Sc2S3 [C2/c] by LDA → theoretical widest gap near the Fermi level 0.853 eV, theoretical gap between filled and empty levels 0.853 eV; vs expt.: Sc2S3 (Fddd): band gap 2.53 eV (powder, diffuse reflection spectroscopy)
ordered ZnS0.25Te0.75 [R3m] by LC-ωPBE → theoretical widest gap near the Fermi level 5.895 eV, theoretical gap between filled and empty levels 5.895 eV
Rb2OsF2Cl4 [C2/m], neutral Os-on-Rb antisite, 36-atom cell by HSE06 (remark: doubtful) → theoretical widest gap near the Fermi level 1.283 eV
GeNO2 [Pm], neutral Ge vacancy (site 1 of 2), 32-atom cell by rVV10 → theoretical widest gap near the Fermi level 1.696 eV, theoretical gap between filled and empty levels 1.036 eV
Ba2NiTe4O10Cl2 [P-1] by HSE06 → theoretical widest gap near the Fermi level 4.438 eV, theoretical gap between filled and empty levels 4.438 eV, largest spin moment on one atom 1.721 μB
MgCu2P2O8 [P1], neutral Cu vacancy (site 2 of 2), 26-atom cell by r²SCAN+D4 → theoretical widest gap near the Fermi level 4.163 eV, theoretical gap between filled and empty levels 0.000 eV
SrCaMgPAs [Cmc21], neutral Sr monovacancy, supercell size: 60 atoms by HSE06 → theoretical widest gap near the Fermi level 1.689 eV
α-PbO2-type SnO2 [Pbcn] by optB86b-vdW → theoretical widest gap near the Fermi level 1.390 eV, theoretical gap between filled and empty levels 1.390 eV; vs expt.: SnO2 (Pbcn): band gap 3.74 eV (film, optical transmission)
CdIn2O4 [I41/amd], Nb dopant on an In site, 1 out of 8 by r²SCAN+D3(BJ) (remark: doubtful: the moment doesn't fit the electron count, so bands are partly filled on this k-mesh) → theoretical widest gap near the Fermi level 1.717 eV, theoretical gap between filled and empty levels 0.000 eV
HfSiC2 [P-4m2] by MN12-SX → theoretical widest gap near the Fermi level 0.617 eV, theoretical gap between filled and empty levels 0.617 eV
SnS2 [R-3m] by RS-DDH → theoretical widest gap near the Fermi level 2.397 eV, theoretical gap between filled and empty levels 2.397 eV; vs expt.: SnS2 (P-3m1): band gap 2.28 eV (single crystal, p-type, halogen-free vapor transport, 5% excess sulfur)
CsH [P-6m2] by SCAN → theoretical widest gap near the Fermi level 3.087 eV, theoretical gap between filled and empty levels 3.087 eV; vs expt.: CsH (Fm-3m): band gap 4.4 eV (at zero pressure)
thortveitite-type Sc2Ge2O7, Te dopant on a Ge site, 1 out of 6 by HSE06 → theoretical widest gap near the Fermi level 4.641 eV, theoretical gap between filled and empty levels 4.641 eV
IrAlF6 [R-3] by HISS → theoretical widest gap near the Fermi level 5.797 eV, theoretical gap between filled and empty levels 5.797 eV
La3Cu3Bi4 [I-43d], Se substituting for Bi, 1 in 16 by r²SCAN+D3(BJ) → theoretical widest gap near the Fermi level 0.467 eV, theoretical gap between filled and empty levels 0.000 eV
chalcopyrite AgAlS2 [I-42d], neutral Ag monovacancy, supercell size: 40 atoms by HSE06 → theoretical widest gap near the Fermi level 3.252 eV, theoretical gap between filled and empty levels 0.000 eV; vs expt.: undoped AgAlS2 (chalcopyrite, I-42d): band gap 3.13 eV
perovskite YVO3 [Pnma], Br dopant on an O site (4-fold site), 1 out of 24 by r²SCAN+D3(BJ) → theoretical widest gap near the Fermi level 0.442 eV, theoretical gap between filled and empty levels 0.131 eV; vs expt.: YVO3 (Pnma): optical gap 1.6 eV (at a low temperature, by spectroscopic ellipsometry, on a single crystal)
TaMoSe4, Cl dopant on a Se site (next to 3 Ta) in a sheet, 1 out of 24 by HSE06 → theoretical widest gap near the Fermi level 1.106 eV, theoretical gap between filled and empty levels 0.000 eV
kyanite (Al2SiO5), Ru dopant on a Si site (site 1 of 2), 1 out of 4 by B1WC (remark: doubtful) → theoretical widest gap near the Fermi level 2.564 eV; vs expt.: undoped Al2SiO5 (kyanite, P-1): band gap 9.4 eV (300 K, normal-incidence specular reflectance)
1T-SnSe2 [P-3m1], Lu dopant on a Sn site, 1 out of 9 by HSE06+D3(BJ) → theoretical widest gap near the Fermi level 0.970 eV, theoretical gap between filled and empty levels 0.000 eV; vs expt.: undoped SnSe2 (CdI2 type, P-3m1): band gap 1.03 eV (single crystal, 77 K, indirect, forbidden transitions, phonon energy ignored, optical absorption edge)
Te2Se, two-dimensional crystal by HSE06 → theoretical widest gap near the Fermi level 1.097 eV, theoretical gap between filled and empty levels 1.097 eV
LiTiP2O7 [P21] by CAM-B3LYP (remark: doubtful) → theoretical widest gap near the Fermi level 6.840 eV
In2Ga5P3Sb4 [P1], Si substituting for Ga (site 3 of 5), 1 in 15 by HSE06 → theoretical widest gap near the Fermi level 0.471 eV, theoretical gap between filled and empty levels 0.000 eV
γ-Ni2SiO4, H dopant on an O site, 12.5% H-doped by HSE06 (remark: doubtful: two programs disagree under PBEsol) → theoretical widest gap near the Fermi level 2.147 eV
wurtzite BP [P63mc], Pt dopant on a B site, 1 out of 36 by HSE06 → theoretical widest gap near the Fermi level 0.219 eV, theoretical gap between filled and empty levels 0.000 eV; vs expt.: undoped BP (adamantine, F-43m): band gap 2.0 eV (300 K)
B6P5As [Cm], neutral P monovacancy (site 1 of 5), supercell size: 24 atoms by rev-vdW-DF2 (remark: doubtful: the cell, or its vacuum, may be too small for this result) → theoretical widest gap near the Fermi level 0.524 eV, theoretical gap between filled and empty levels 0.524 eV
Y2CN2O2 [P63/mmc], Si dopant on a C site, 1 out of 6 by optB88-vdW → theoretical widest gap near the Fermi level 2.050 eV, theoretical gap between filled and empty levels 2.050 eV
orthorhombic MgSiN2, Sb dopant on a Mg site, 1 out of 8 by HSE06 → theoretical widest gap near the Fermi level 1.206 eV, theoretical gap between filled and empty levels 1.190 eV, net spin moment of the cell 1 μB, largest spin moment on one atom 0.209 μB; vs expt.: undoped MgSiN2 (Pna21): band gap 5.6 eV (X-ray emission and absorption)
Bi2Si3O9 [P63/m] by HSE06 → theoretical widest gap near the Fermi level 5.100 eV, theoretical gap between filled and empty levels 5.100 eV
BN [F-43m] by HSE06@PBE → theoretical widest gap near the Fermi level 5.867 eV, theoretical gap between filled and empty levels 5.867 eV; vs expt.: band gap 6.17 eV (zincblende)
BeO [P42/mnm], Fe dopant on a Be site, 1 out of 16 by DSH (remark: doubtful) → theoretical widest gap near the Fermi level 7.491 eV; vs expt.: undoped BeO (wurtzite, P63mc): band gap 10.6 eV
Na2YAgI6 [R3], neutral I monovacancy (3-fold site), supercell size: 30 atoms by HSE06 → theoretical widest gap near the Fermi level 3.562 eV, theoretical gap between filled and empty levels 0.212 eV, net spin moment of the cell 1 μB, largest spin moment on one atom 0.175 μB